DFT results

## Li$_8$Ag$_{32}$AuF$_{39}$(101) surface in P4
r2SCAN results
remark: perhaps lowered by a distortion
surface energy: 0.48 J/m²

## ordered InSb$_{0.25}$As$_{0.25}$P$_{0.5}$ in I$\bar{4}$2m
r2SCAN+rVV10 results
shear modulus: 29 GPa
Young's modulus: 75 GPa

## KAg$_{23}$Ni$_7$InF$_{48}$ in P1
r2SCAN+U results
shear modulus: 15 GPa
Young's modulus: 42 GPa

## LiCuSnTe2 in Pnma, (001) surface
r2SCAN+rVV10 results
surface energy: 0.34 J/m²

## CoGa5O9 in P-1
HSE06 results
computed least direct gap: 4.24 eV

## CoO$_2$ in P$\bar{3}$1m
r2SCAN+U+rVV10 results
largest atomic moment: 2.79 μB
magnetisation: 0.00 T
lead of parallel spins over the best other order: -665 meV per magnetic atom

## Tl$_2$S in P6$_3$/mmc
r2SCAN+rVV10 results
density: 8.01 g/cm³
energy above competing phases: 25 meV/atom
cohesive energy: 2.99 eV/atom
lab value: Tl2S (R-3): density 8460 kg/m³ (298 K), cohesive energy 2.52 eV per atom (heats of formation)

## Li2AgAlAs2 in P42/nnm
r2SCAN+rVV10 results
volume: 18.2 Å³ per atom

## ordered Sc$_{0.8}$In$_{0.2}$N(310) surface in I4/m
r2SCAN results
ionization energy: 4.04 eV

## RbF in P6$_3$/mmc
r2SCAN results
computed least direct gap: 5.52 eV
lab value: RbF (Fm-3m): band gap 10.3 eV

## Sc$_3$CSe$_2$ in P$\bar{3}$m1
r2SCAN results
magnetic moment: 0.00 μB per atom

## YMoN$_3$(110) surface in C2/c
r2SCAN results
remark: perhaps lowered by a distortion
surface energy: 1.32 J/m²

## BaCa2(O2)3 in P-1
r2SCAN results
bulk modulus: 84 GPa

## Li2MgHfZrN4 in P3m1
r2SCAN results
density: 5.98 g/cm³
energy above competing phases: 87 meV/atom
cohesive energy: 5.40 eV/atom

## Bi$_5$Ti$_2$Ta$_{15}$Nb$_2$O$_{54}$ in P1
r2SCANh results
computed band gap: 3.37 eV

## Hf$_5$TaPt$_6$In$_4$Sb$_2$ in C2
r2SCAN results
shear modulus: 54 GPa
Young's modulus: 144 GPa

## chalcopyrite ZnSiP$_2$(110) surface, slab: large
the study of adsorption in HSE06 (starting from r2SCAN's structures) results
adsorption energy of H by HSE06: -0.07 eV

## Ti$_2$Co$_2$AlSi(100) surface in P2$_1$/m
r2SCAN results
surface energy: 1.98 J/m²

## Cu$_{23}$O$_{12}$(001) surface in P222
r2SCAN+U+rVV10 results
surface energy: 0.59 J/m²

## LiSrAs(11$\bar{2}$2) surface in P$\bar{6}$m2
r2SCAN+rVV10 results
ionization energy: 3.77 eV

## SiTe$_4$O$_4$F$_{20}$ in I$\bar{4}$
r2SCAN+rVV10 results
formation energy: -2.18 eV per atom

## CdGaSbTe in R3m
r2SCAN+rVV10 results
shear modulus: 23 GPa
Young's modulus: 58 GPa

## LiHf$_3$N$_4$ in R$\bar{3}$m
r2SCAN results
bulk modulus: 166 GPa

## Cu4Ir8Te15 in P3m1, (0001) surface, slab: large
r2SCAN results
adsorption energy of H by r2SCAN: -0.30 eV
adsorption energy of S by r2SCAN: -1.15 eV
adsorption energy of H less that of S by r2SCAN: 0.85 eV

## BiBTeO$_5$ in P$\bar{1}$
HSE06 results
computed band gap: 3.72 eV

## PbIn$_6$Hf(BO$_3$)$_8$ in R$\bar{3}$
r2SCAN results
electronic permittivity by r2SCAN: 3.59

## K$_6$FeSb$_5$S$_{12}$ in C2
r2SCAN+rVV10 results
formation energy: -0.85 eV per atom

## TaRh3Al2 in P4/mmm
r2SCAN results
shear modulus: 123 GPa
Young's modulus: 314 GPa

## Rb$_2$Y$_3$BO$_4$N$_2$ in R$\bar{3}$m
r2SCAN results
shear modulus: 44 GPa
Young's modulus: 115 GPa

## FeIn2GaO6 in R3, ion: Cu, by: interstitial, directions: 1
a search for hops corrected in HSE06 (with a learned potential, which alone relaxed some or all structures) results
migration barrier for interstitial Cu along the easiest path, by HSE06: 1.59 eV

## Ag$_7$CdIn$_4$ in C2/m
r2SCAN results
shear modulus: 25 GPa
Young's modulus: 67 GPa

## Be$_3$Hf$_2$O$_7$ in P$\bar{4}$2$_1$m
r2SCAN results
volume: 9.1 Å³ per atom